Q: What does r2SCAN+D3(BJ) give for CdI2-type hafnium disulphide?
A: The lattice parameter a is 3.630 Å and the c-axis lattice parameter is 5.880 Å.
In experiments on it, a = 3.63, c = 5.86 Å (1T layered).

Q: What does DFT (PBEsol) give for an iron substitutional on zinc (Fe_Zn) (site 3 of 3) in magnesium zinc oxide Mg2Zn3O5 (Cm) (1 of 9 replaced)?
A: The lattice parameter a is 10.74 Å, the lattice parameter b is 3.247 Å, the c-axis lattice parameter is 7.888 Å, the mean dopant–neighbour distance over the 4 closest atoms is 1.963 Å and the ΔV_atom/V_atom is 0.354 %.

Q: What does DFT (PBE) give for the indium aluminum nitride InAlN2 (P3m1)?
A: The lattice parameter a is 3.347 Å and the c-axis lattice parameter is 16.41 Å.

Task: estimate the DFT (PBEsol) result for In5N2As3 (R3m).
Answer: lattice parameter a 3.961 Å, c-axis lattice parameter 49.98 Å, theoretical density 6.066 g/cm3, average distance from each atom to its closest neighbor 2.353 Å and min. internuclear distance 2.153 Å

Task: estimate the DFT (PBEsol) result for Al2SbAs (P-4m2).
Answer: lattice parameter a 4.183 Å and c-axis lattice parameter 5.924 Å

Q: What does DFT (r2SCAN) give for an antimony substitutional on tellurium (Sb_Te) (site 1 of 2) in Cd2Mg2SeTe3 (C2) (doped with 8.33% antimony)?
A: The lattice parameter a is 14.47 Å, the lattice parameter b is 6.331 Å, the c-axis lattice parameter is 6.336 Å, the mean dopant–neighbour distance over the 4 closest atoms is 2.806 Å and the ΔV_atom/V_atom is -0.004 %.

Q: What does DFT (r2SCAN) give for zinc-blende ZnS?
A: The lattice parameter a is 5.387 Å, the theoretical density is 4.140 g/cm3, the average distance from each atom to its closest neighbor is 2.333 Å and the min. internuclear distance is 2.333 Å.
When ZnS (F-43m) is measured, a = 5.409 Å (cubic) and the density is 4.1 g/cm³ (β (cubic), theoretical density).

Q: What does DFT (PBE) give for the cesium silver copper oxide Cs2AgCuO2 (C2/m)?
A: The lattice parameter a is 11.08 Å, the lattice parameter b is 5.891 Å, the c-axis lattice parameter is 5.401 Å, the theoretical density is 4.420 g/cm3, the average distance from each atom to its closest neighbor is 2.274 Å and the lattice parameter β (conventional cell) is 90.17 °.

Q: What does DFT (r2SCAN) give for calcite-type gallium borate?
A: The lattice parameter a is 4.574 Å and the c-axis lattice parameter is 14.21 Å.
When it is measured, a = 4.566, c = 14.176 Å (single crystal, 100 K, single-crystal X-ray diffraction).

Q: What does DFT (PBEsol) give for As substituting for O (next to 3 Ga and 1 In) in InCuGa2O4 (P-6m2) (25% As)?
A: The lattice parameter a is 3.032 Å, the c-axis lattice parameter is 14.19 Å, the mean dopant–neighbour distance over the 4 closest atoms is 2.761 Å and the ΔV_atom/V_atom is 19.51 %.

Q: What does DFT (PBE) give for a rubidium substitutional on cesium (Rb_Cs) in cesium potassium chloride CsK3Cl4 (C2/m) (1 of 4 replaced)?
A: The lattice parameter a is 15.32 Å, the lattice parameter b is 4.608 Å, the c-axis lattice parameter is 8.020 Å, the mean dopant–neighbour distance over the 6 closest atoms is 3.321 Å and the ΔV_atom/V_atom is -1.133 %.

Q: What does DFT (PBEsol) give for Al2GaB2As5 (Imm2)?
A: The lattice parameter a is 3.710 Å, the lattice parameter b is 3.718 Å and the c-axis lattice parameter is 27.22 Å.

Task: estimate the rev-vdW-DF2 result for Si substituting for Sb (next to 3 S and 3 Te) in GeSb2S2Te2 (R3m) (1 in 8).
Answer: lattice parameter a 4.054 Å, c-axis lattice parameter 38.55 Å, mean dopant–neighbour distance over the 6 closest atoms 2.701 Å and ΔV_atom/V_atom -1.682 %

Task: estimate the DFT (PBEsol) result for a germanium substitutional on gallium (Ge_Ga) (next to 2 As and 2 Sb) in Ga3AsSb2 (Imm2) (1 of 15 replaced).
Answer: lattice parameter a 4.267 Å, lattice parameter b 12.67 Å, c-axis lattice parameter 5.960 Å, mean dopant–neighbour distance over the 4 closest atoms 2.625 Å and ΔV_atom/V_atom 0.746 %

Q: What does DFT (r2SCAN) give for In5NP3As (Imm2)?
A: The lattice parameter a is 4.093 Å, the lattice parameter b is 4.093 Å, the c-axis lattice parameter is 28.47 Å, the theoretical density is 5.264 g/cm3, the average distance from each atom to its closest neighbor is 2.467 Å and the min. internuclear distance is 2.281 Å.

Task: estimate the DFT (PBE) result for a 2D sheet of tantalum tungsten selenide TaWSe4.
Answer: lattice parameter a 3.403 Å, lattice parameter b 5.903 Å and height difference Δz between the highest and lowest atoms 3.385 Å

Task: estimate the DFT (PBEsol) result for zinc-blende aluminium phosphide.
Answer: lattice parameter a 5.470 Å, theoretical density 2.351 g/cm3, average distance from each atom to its closest neighbor 2.369 Å and min. internuclear distance 2.369 Å
When it is measured, a = 5.451 Å (sphalerite, 298 K) and the density is 2.4 g/cm³ (cubic, 300 K).

Q: What does rev-vdW-DF2 give for a scandium substitutional on molybdenum (Sc_Mo) in titanium molybdenum telluride TiMoTe4 (P-6m2) (1 of 4 replaced)?
A: The lattice parameter a is 3.684 Å, the c-axis lattice parameter is 13.62 Å, the mean dopant–neighbour distance over the 6 closest atoms is 2.854 Å and the ΔV_atom/V_atom is 2.199 %.

Task: estimate the DFT-LDA result for Cu substituting for Hg (site 2 of 2) in Hg3ZnTe4 (P-4m2) (8.33% Cu).
Answer: lattice parameter a 4.404 Å, c-axis lattice parameter 12.66 Å, mean dopant–neighbour distance over the 4 closest atoms 2.511 Å and ΔV_atom/V_atom -2.541 %

Q: What does DFT (PBEsol) give for a silver substitutional on ruthenium (Ag_Ru) in Nb-Ru-Al compound NbRuAl2 (I-4m2) (1 of 8 replaced)?
A: The lattice parameter a is 3.910 Å, the c-axis lattice parameter is 7.916 Å, the mean dopant–neighbour distance over the 12 closest atoms is 2.811 Å and the ΔV_atom/V_atom is 1.252 %.

Task: estimate the r2SCAN+D3(BJ) result for Cl substituting for S (site 2 of 4) in SnGeS4 (P3m1) (25% Cl).
Answer: lattice parameter a 3.600 Å, c-axis lattice parameter 11.98 Å, mean dopant–neighbour distance over the 3 closest atoms 2.676 Å and ΔV_atom/V_atom 5.153 %

Task: estimate the DFT (PBEsol) result for a magnesium substitutional on indium (Mg_In) (next to 3 As and 1 Sb) in AlIn2As2Sb (P3m1) (-1.6% biaxial strain in the (0001) plane (indexed on the ordered cell), 25% Mg doping).
Answer: lattice parameter a 4.240 Å, c-axis lattice parameter 10.81 Å, mean dopant–neighbour distance over the 4 closest atoms 2.659 Å and ΔV_atom/V_atom 1.077 %

Q: What does PBE+D3(BJ) give for SbAsO4 (P21/m)?
A: The lattice parameter a is 4.751 Å, the lattice parameter b is 7.061 Å, the c-axis lattice parameter is 5.366 Å, the theoretical density is 4.830 g/cm3, the average distance from each atom to its closest neighbor is 1.771 Å and the lattice parameter β (conventional cell) is 95.20 °.
In the lab, it shows a = 4.794, b = 6.925, c = 5.307 Å (on the paper's own axes).

Q: What does DFT (PBE) give for SrSi2-type barium disilicide?
A: The lattice parameter a is 6.769 Å.
As measured, it has a = 6.715 Å (SrSi2 type).

Task: estimate the DFT (PBE) result for Ag6SnSb (Pmm2).
Answer: lattice parameter a 4.839 Å, lattice parameter b 6.094 Å and c-axis lattice parameter 5.336 Å

Q: What does r2SCAN+rVV10 give for a chlorine substitutional on sulfur (Cl_S) (site 3 of 3) in Mo4S3Te5 (Cm) (1 of 6 replaced)?
A: The lattice parameter a is 28.10 Å, the lattice parameter b is 3.420 Å, the c-axis lattice parameter is 5.896 Å, the mean dopant–neighbour distance over the 3 closest atoms is 2.527 Å and the ΔV_atom/V_atom is 0.480 %.

Task: estimate the DFT (PBEsol) result for an aluminum substitutional on cobalt (Al_Co) (site 7 of 7) in Rh-Co-Ag compound Rh2Co7Ag3 (P3m1) (doped with 14.3% aluminum).
Answer: lattice parameter a 2.666 Å, c-axis lattice parameter 25.27 Å, mean dopant–neighbour distance over the 12 closest atoms 2.669 Å and ΔV_atom/V_atom 2.455 %

Q: What does DFT (PBE) give for a fluorine substitutional on oxygen (F_O) in yttrium gold oxide YAuO2 (P63/mmc) (1-in-16 doping, with -1.5% equibiaxial strain parallel to (0001))?
A: The lattice parameter a is 3.528 Å, the c-axis lattice parameter is 12.37 Å, the mean dopant–neighbour distance over the 4 closest atoms is 2.330 Å and the ΔV_atom/V_atom is 1.052 %.

Q: What does DFT (PBEsol) give for Si substituting for P (site 1 of 2) in Al3InGa2P3As3 (Cm) (1 in 9)?
A: The lattice parameter a is 6.923 Å, the lattice parameter b is 11.95 Å, the c-axis lattice parameter is 6.899 Å, the mean dopant–neighbour distance over the 4 closest atoms is 2.433 Å and the ΔV_atom/V_atom is 0.554 %.

Q: What does DFT-LDA give for the hafnium zirconium carbide Hf2ZrC3 (Immm)?
A: The lattice parameter a is 3.251 Å, the lattice parameter b is 4.598 Å, the c-axis lattice parameter is 9.755 Å, the theoretical density is 11.03 g/cm3, the average distance from each atom to its closest neighbor is 2.291 Å and the min. internuclear distance is 2.287 Å.

Task: estimate the DFT (PBEsol) result for the iron titanium sulfide FeTi2S4 (C2/m).
Answer: lattice parameter a 12.25 Å, lattice parameter b 3.325 Å, c-axis lattice parameter 5.678 Å, theoretical density 4.510 g/cm3, average distance from each atom to its closest neighbor 2.298 Å and lattice parameter β (conventional cell) 117.0 °
Measurements on it find a = 5.949, b = 3.418, c = 11.509 Å (monoclinic Cr3S4 type, I2/m setting, powder XRD, on the paper's own axes) and a density of 3.95 g/cm³ (heideite).

Q: What does PBE+D3(BJ) give for a niobium substitutional on titanium (Nb_Ti) in titanium tin selenide TiSnSe4 (P-3m1) (1-in-4 doping, with +1% equibiaxial strain parallel to (0001))?
A: The lattice parameter a is 3.717 Å, the c-axis lattice parameter is 11.83 Å, the mean dopant–neighbour distance over the 6 closest atoms is 2.628 Å and the ΔV_atom/V_atom is 0.635 %.